Computed values

formula	symmetry	system	expt.	functional	remark	result
magnesite (MgCO$_3$)	R-3c, #167	-4.5% strain applied along the [1-100] axis	unstrained MgCO3 (R-3c): volume = 9.30 Å³/atom (diffraction)	PBEsol	-	cell volume per atom 9 Å³/atom
stannite ZnCu$_2$SiTe$_4$	-	uniaxial [110] strain of +1.5%, laterally clamped	unstrained ZnCu2SiTe4 (tetragonal, I-42m): band gap = 1.47 eV	LDA	doubtful: the gap is so narrow that the bands may be crossed or inverted	theoretical band gap 0.0 eV